{"formula": "B2NP", "sg": "#31", "case": "uniaxial strain ε = -2.25% along [010]", "xc": "DFT-r2SCAN", "length of lattice vector a [Å]": 2.894, "b-axis lattice constant [Å]": 4.950, "c [Å]": 4.753, "mass per unit volume [g/cm³]": 3.248, "average nearest-neighbor distance ⟨d_NN⟩ [Å]": 1.669, "smallest first-neighbour distance of nitrogen [Å]": 1.562}
{"formula": "CaO2", "sg": "C2/c", "case": "-1.5% biaxial strain in the (001) plane", "xc": "DFT-r2SCAN", "length of lattice vector a [Å]": 6.995, "b-axis lattice constant [Å]": 3.514, "c [Å]": 6.745, "mass per unit volume [g/cm³]": 3.276, "average nearest-neighbor distance ⟨d_NN⟩ [Å]": 1.794, "smallest first-neighbour distance of calcium [Å]": 2.384, "measured": "unstrained CaO2 (I4/mmm): density = 3.23 g/cm³"}
{"formula": "TaMo5", "sg": "#65", "case": "external pressure of 15 GPa", "xc": "DFT-r2SCAN", "length of lattice vector a [Å]": 4.408, "b-axis lattice constant [Å]": 9.357, "c [Å]": 4.414, "mass per unit volume [g/cm³]": 12.05, "average nearest-neighbor distance ⟨d_NN⟩ [Å]": 2.690, "smallest first-neighbour distance of molybdenum [Å]": 2.677}
{"formula": "HfNb2VC4", "sg": "#139", "xc": "DFT-r2SCAN", "length of lattice vector a [Å]": 4.463, "c [Å]": 8.864, "mass per unit volume [g/cm³]": 8.716, "average nearest-neighbor distance ⟨d_NN⟩ [Å]": 2.204}
{"formula": "GaAlNAs", "sg": "#160", "xc": "DFT-PBEsol", "length of lattice vector a [Å]": 3.540, "c [Å]": 35.96, "mass per unit volume [g/cm³]": 4.740, "average nearest-neighbor distance ⟨d_NN⟩ [Å]": 2.072}
{"formula": "Hf4RhIn", "sg": "#123", "case": "(001)-plane biaxial strain: -2.4%", "xc": "DFT-r2SCAN", "length of lattice vector a [Å]": 3.174, "c [Å]": 12.06, "mass per unit volume [g/cm³]": 12.73, "average nearest-neighbor distance ⟨d_NN⟩ [Å]": 2.959, "smallest first-neighbour distance of hafnium [Å]": 2.809, "maximum distance from Hf to its first-shell neighbors [Å]": 3.379}
{"formula": "HfMo2O8", "sg": "P-3m1", "xc": "HSE06+D3", "length of lattice vector a [Å]": 5.825, "mass per unit volume [g/cm³]": 4.610, "average nearest-neighbor distance ⟨d_NN⟩ [Å]": 1.769, "smallest first-neighbour distance of molybdenum [Å]": 1.687, "maximum distance from Mo to its first-shell neighbors [Å]": 1.776}
{"formula": "NiAs-type NbS", "sg": "P63/mmc", "case": "+2% uniaxial strain along [1-100]", "xc": "DFT-r2SCAN", "length of lattice vector a [Å]": 3.341, "c [Å]": 6.601, "mass per unit volume [g/cm³]": 6.599, "average nearest-neighbor distance ⟨d_NN⟩ [Å]": 2.526, "smallest first-neighbour distance of sulfur [Å]": 2.526, "maximum distance from S to its first-shell neighbors [Å]": 2.532, "measured": "unstrained NbS (P63/mmc): a = 3.32, c = 6.46 Å (diffraction)"}
{"formula": "BaPb2F6", "sg": "#71", "case": "external pressure of 10 GPa", "xc": "DFT-r2SCAN", "length of lattice vector a [Å]": 4.112, "b-axis lattice constant [Å]": 5.802, "c [Å]": 12.25, "mass per unit volume [g/cm³]": 7.564, "average nearest-neighbor distance ⟨d_NN⟩ [Å]": 2.482, "smallest first-neighbour distance of lead [Å]": 2.470}
{"formula": "Hf2ZrCrN2", "sg": "#38", "xc": "DFT-r2SCAN", "length of lattice vector a [Å]": 3.202, "b-axis lattice constant [Å]": 7.523, "c [Å]": 7.141, "mass per unit volume [g/cm³]": 10.20, "average nearest-neighbor distance ⟨d_NN⟩ [Å]": 2.127, "Cr–neighbour distance averaged over the 3 closest atoms [Å]": 2.029}
{"formula": "CdZn2Te3", "sg": "#9", "case": "(001)-plane biaxial strain: +1.5%", "xc": "DFT-r2SCAN", "length of lattice vector a [Å]": 7.775, "b-axis lattice constant [Å]": 13.50, "c [Å]": 7.591, "mass per unit volume [g/cm³]": 5.543, "average nearest-neighbor distance ⟨d_NN⟩ [Å]": 2.691, "smallest first-neighbour distance of tellurium [Å]": 2.661}
{"formula": "half-Heusler HfPdSn", "sg": "F-43m", "case": "+1.2% biaxial strain in the (111) plane", "xc": "DFT-r2SCAN", "length of lattice vector a [Å]": 6.351, "mass per unit volume [g/cm³]": 10.47, "average nearest-neighbor distance ⟨d_NN⟩ [Å]": 2.723, "smallest first-neighbour distance of tin [Å]": 2.730, "maximum distance from Sn to its first-shell neighbors [Å]": 2.757, "out-of-plane strain ε_⊥ for the (111) orientation [%]": -0.854, "measured": "unstrained HfPdSn (F-43m): a = 6.299 Å (diffraction)"}
{"formula": "BaScAgS2Se", "sg": "Cmcm", "case": "at 3 GPa", "xc": "DFT-r2SCAN", "length of lattice vector a [Å]": 3.997, "b-axis lattice constant [Å]": 13.60, "c [Å]": 10.09, "mass per unit volume [g/cm³]": 5.245, "average nearest-neighbor distance ⟨d_NN⟩ [Å]": 2.618, "smallest first-neighbour distance of selenium [Å]": 2.561}
{"formula": "gamma-CuTi-type TiAg", "case": "uniaxial strain ε = +2.4% along [110]", "xc": "DFT-r2SCAN", "length of lattice vector a [Å]": 2.913, "c [Å]": 8.120, "mass per unit volume [g/cm³]": 7.512, "average nearest-neighbor distance ⟨d_NN⟩ [Å]": 2.825, "smallest first-neighbour distance of titanium [Å]": 2.761, "maximum distance from Ti to its first-shell neighbors [Å]": 2.959, "measured": "unstrained TiAg (tP4, P4/nmm): a = 4.11 Å"}
{"formula": "Z-phase NbCrN", "xc": "DFT-r2SCAN", "length of lattice vector a [Å]": 3.009, "c [Å]": 7.358, "mass per unit volume [g/cm³]": 7.924, "average nearest-neighbor distance ⟨d_NN⟩ [Å]": 2.074, "smallest first-neighbour distance of chromium [Å]": 2.037, "maximum distance from Cr to its first-shell neighbors [Å]": 2.037, "measured": "a = 3.037, c = 7.391 Å (Z-phase)"}
{"formula": "L10 ZnPt", "xc": "DFT-r2SCAN", "length of lattice vector a [Å]": 2.858, "c [Å]": 3.463, "average nearest-neighbor distance ⟨d_NN⟩ [Å]": 2.661, "Zn–neighbour distance averaged over the 12 closest atoms [Å]": 2.727, "measured": "a = 2.864, c = 3.51 Å (diffraction)"}
{"formula": "zinc-blende SiGe", "case": "external pressure of 1.5 GPa", "xc": "DFT-r2SCAN", "length of lattice vector a [Å]": 5.512, "mass per unit volume [g/cm³]": 3.994, "average nearest-neighbor distance ⟨d_NN⟩ [Å]": 2.387, "smallest first-neighbour distance of germanium [Å]": 2.387, "maximum distance from Ge to its first-shell neighbors [Å]": 2.387, "relative change in volume ΔV/V_0 [%]": -1.684}
{"formula": "Al5C3N", "sg": "P63mc", "case": "-1% uniaxial strain along [11-20]", "xc": "DFT-r2SCAN", "length of lattice vector a [Å]": 3.289, "c [Å]": 21.71, "mass per unit volume [g/cm³]": 3.041, "average nearest-neighbor distance ⟨d_NN⟩ [Å]": 1.919, "smallest first-neighbour distance of carbon [Å]": 1.887, "maximum distance from C to its first-shell neighbors [Å]": 2.193, "measured": "unstrained Al5C3N (E9_4, P63mc): a = 3.28, c = 21.55 Å; unstrained Al5C3N (P63mc): density = 3.039 g/cm³ (X-ray density, X-ray diffraction)"}
{"formula": "Zr2SSeTe2", "sg": "#156", "case": "external pressure of 1 GPa", "xc": "r2SCAN+D3(BJ)", "length of lattice vector a [Å]": 3.829, "c [Å]": 12.59, "mass per unit volume [g/cm³]": 5.699, "average nearest-neighbor distance ⟨d_NN⟩ [Å]": 2.709, "smallest first-neighbour distance of tellurium [Å]": 2.897, "maximum distance from Te to its first-shell neighbors [Å]": 2.906}
{"formula": "Cd2MnS3", "sg": "#186", "case": "(11-20)-plane biaxial strain: +2%", "xc": "DFT-HSE06", "remark": "not the ground state", "length of lattice vector a [Å]": 4.165, "c [Å]": 20.41, "mass per unit volume [g/cm³]": 4.157, "average nearest-neighbor distance ⟨d_NN⟩ [Å]": 2.513, "smallest first-neighbour distance of cadmium [Å]": 2.549, "maximum distance from Cd to its first-shell neighbors [Å]": 2.574}
{"formula": "FePd4Au", "sg": "Pmmm", "xc": "DFT-r2SCAN", "length of lattice vector a [Å]": 2.792, "b-axis lattice constant [Å]": 3.829, "c [Å]": 8.415, "mass per unit volume [g/cm³]": 12.52, "average nearest-neighbor distance ⟨d_NN⟩ [Å]": 2.699, "Fe–neighbour distance averaged over the 12 closest atoms [Å]": 2.725}
{"formula": "NbRuNiAl", "sg": "#119", "xc": "DFT-r2SCAN", "length of lattice vector a [Å]": 4.020, "c [Å]": 6.928, "mass per unit volume [g/cm³]": 8.294, "average nearest-neighbor distance ⟨d_NN⟩ [Å]": 2.653, "smallest first-neighbour distance of nickel [Å]": 2.653, "maximum distance from Ni to its first-shell neighbors [Å]": 2.843}
{"formula": "HfSn2Se6", "sg": "R-3", "case": "+3.6% uniaxial strain along [11-20]", "xc": "r2SCAN+D3(BJ)", "length of lattice vector a [Å]": 6.628, "c [Å]": 18.61, "mass per unit volume [g/cm³]": 6.130, "average nearest-neighbor distance ⟨d_NN⟩ [Å]": 2.697, "smallest first-neighbour distance of hafnium [Å]": 2.693, "maximum distance from Hf to its first-shell neighbors [Å]": 2.743}
{"formula": "InAl2PAs2", "sg": "P3m1", "case": "+2% uniaxial strain along [0001]", "xc": "DFT-r2SCAN", "length of lattice vector a [Å]": 4.044, "c [Å]": 10.19, "mass per unit volume [g/cm³]": 4.024, "average nearest-neighbor distance ⟨d_NN⟩ [Å]": 2.461, "smallest first-neighbour distance of indium [Å]": 2.573, "maximum distance from In to its first-shell neighbors [Å]": 2.663}